HSE06@PBE predicts that cubic perovskite silver niobate (on the lattice of NaNbO3) has a theoretical smallest direct gap of 3.652 eV. When AgNbO3 (Pbcm) is measured, the optical gap is 2.8 eV (roughly, at an unstated temperature, by optical absorption, on a polycrystal). GGA-PBE gives Sc2Ni2In [P4/mbm] a volume of 17 Å³/atom. HSE06@PBE gives a two-dimensional crystal of Sn2GeMgO4 (+1.6% uniaxial strain along a shortest lattice vector) a theoretical band gap of 3.3 eV. GGA-PBE predicts that cubic strontium titanate (+1.6% uniaxial strain along [111]) has a theoretical smallest direct gap of 2.056 eV. As measured, unstrained SrTiO3 (cubic perovskite, Pm-3m) has a smallest direct gap of 3.75 eV.